First-principles data

## trigonal GeSi2 (P3m1)
WC results
calculated Eg^dir: 0.980 eV

## hexagonal Pd3Ni3GeSi2 (P-6), +1.5% biaxial strain in the (0001) plane, other dimensions held
PBE+rVV10L results
electronic density of states near the Fermi level (within about 0.2 eV): 0.278 states/eV per atom

## hexagonal Ti6GaPb (P-6m2), at 2 GPa
r2SCAN+SOC results
remark: doubtful
electronic density of states near the Fermi level (within about 0.2 eV): 0.731 states/eV per atom

## rhombohedral ordered GaP0.2As0.8 (R3m), +0.5% biaxial strain in the (0001) plane
GFN1-xTB (tight binding) results
atomic volume: 23.9 Å3/atom

## trigonal NbSi3C4 (P3m1)
vdW-DF2 results
electronic density of states near the Fermi level (within about 0.2 eV): 0.318 states/eV per atom

## rhombohedral GaBNAs (R3m), at 2 GPa
GGA-PBEsol results
atomic volume: 12.7 Å3/atom

## monoclinic Ni2Cu3 (C2/m), +2% biaxial strain in the (001) plane
SCAN results
calculated band gap: 0.00 eV

## hexagonal RbCa4AsO3 (P-6m2)
GGA-PBE results
remark: without LO-TO splitting
top zone-centre optical mode: 480 cm-1

## cubic Sc2Zr2O7 (Fd-3m)
GGA-PBEsol results
remark: without LO-TO splitting
top zone-centre optical mode: 787 cm-1

## monoclinic Pb9Si7 (Cm)
PET-MAD-S 1.6 (machine-learned potential) results
remark: without LO-TO splitting
top zone-centre optical mode: 400 cm-1

## Sc2O3 (P-3m1)
GGA-PBEsol results
atomic volume: 10.9 Å3/atom
measured: Sc2O3 (Ia-3): volume 11.96 Å³/atom (diffraction)

## K2MnVF8 (P2/c)
r²SCAN results
maximum site-projected spin moment: 3.830 μ_B